Calculated properties

## calcite-type CrBO₃
r2SCAN meta-GGA results
remark: without LO-TO splitting
highest-frequency Γ mode without LO–TO splitting: 1261 cm-1

## HfSSe in P3m1
DFT-LDA results
Hill-averaged shear modulus GH: 28.51 GPa
polycrystalline Young's modulus (Hill): 68.95 GPa
elastic stiffness constant C11: 139.1 GPa
elastic stiffness constant C12: 27.40 GPa
elastic stiffness constant C13: 8.41 GPa

## SnLu₂SrO₆ in R32
PW91 results
remark: doubtful
hole effective mass (harmonic mean over directions): 0.767 m0

## zinc-blende CdS in F-43m
GGA-PBE results
K0: 53 GPa
experimental value: CdS (greenockite, P63mc): bulk modulus = 62.7 GPa (single crystal, 298 K, adiabatic)

## K2YAgBr6 in Fm-3m
r2SCAN+rVV10 results
remark: doubtful: it includes the strain energy of another functional's geometry
heat of formation: -1.88 eV per atom

## Sn₃S₄Se₂ in Cm, under biaxial strain of -1.5% in the (001) plane
PBE+D3(BJ) results
cell parameter a: 19.05 Å
cell parameter along the b axis: 3.671 Å
unit-cell edge length c: 5.965 Å
density: 5.115 g/cm³
average distance from each atom to its closest neighbor: 2.600 Å
shortest Se–neighbor distance in the first coordination shell: 2.674 Å

## Ag3Cu3In2 in Pmm2
GGA-PBEsol results
electronic density of states near the Fermi level (within about 0.2 eV): 0.298 states/eV per atom

## Sc4GaN5 in C2/m
HSE06 hybrid DFT results
calculated minimum vertical band gap: 2.379 eV

## HfBaO₂ in R3m
GGA-PBEsol results
remark: doubtful
electronic density of states near the Fermi level (within about 0.2 eV): 0.262 states/eV per atom

## Ga₂NSb in P4̄m2
GGA-PBEsol results
electronic density of states near the Fermi level (within about 0.2 eV): 0.443 states/eV per atom
mean Fermi speed: 6.555 10⁵ m/s

## ScBiSe2Te in R3m
PET-OMat-S+D3(BJ) (machine-learned potential) results
wavenumber of the lowest-lying optical phonon at the Brillouin zone centre (negative if imaginary): 45.44 cm-1

## SnWS₂Te₂ in Imm2, under biaxial strain of +0.5% in the (100) plane
PET-OMat-S (machine-learned potential) results
cell volume per atom: 30.2 Å³ per atom

## SnAl₂Zr in Pmm2, +2% [100] uniaxial strain, lateral dimensions fixed
GGA-PBE results
electronic density of states near the Fermi level (within about 0.2 eV): 0.438 states/eV per atom
energy difference ΔE with respect to the unstrained lattice: 3.771 meV per atom
axial stress under uniaxial loading (tensile positive): 2.817 GPa

## BiSrSe₂F, 2D form
HSE06@PBE results
ionisation energy: 5.32 eV

## NaV6Cu2O12 in P-3
PBE+U results
largest atomic spin magnetic moment: 1.710 Bohr magnetons

## Pb₈S₂Se₃Te₃ in Pmm2, uniaxial [001] strain of +1%
GFN1-xTB (tight binding) results
cell volume per atom: 28.1 Å³ per atom

## ordered ZrSe₁.₅Te₀.₅, 2D form
vdW-DF2 results
electronic density of states near the Fermi level (within about 0.2 eV): 0.178 states/eV per atom

## CuMo₉Ti₂ in C2/m
SevenNet-0 (machine-learned potential) results
heat of formation: -0.10 eV per atom

## Zr₂GeO₆ in I4/mmm
r2SCAN meta-GGA results
calculated minimum vertical band gap: 0.840 eV

## GeF₂ in P2₁2₁2₁
rev-vdW-DF2 results
cell parameter a: 4.576 Å
cell parameter along the b axis: 5.187 Å
unit-cell edge length c: 7.954 Å
density: 3.892 g/cm³
average distance from each atom to its closest neighbor: 1.908 Å
experimental value: a = 4.682, b = 5.158, c = 8.312 Å (diffraction, on the paper's own axes), density = 3.64 g/cm³ (orthorhombic, 298 K)

## CdCO₃ in R3̄c, fixed MgCO₃ cell
PBE0@PBE results
calculated bandgap energy: 6.36 eV

## SnCuNi₂ in Amm2
r2SCAN meta-GGA results
electronic density of states near the Fermi level (within about 0.2 eV): 0.578 states/eV per atom

## AlGa₂Sb₃ in P3m1
SevenNet-l3i5 (machine-learned potential) results
elastic stiffness constant C44: 15.29 GPa

## Fe3SiO5 in Pmn21
PBE+U results
largest atomic spin magnetic moment: 3.740 Bohr magnetons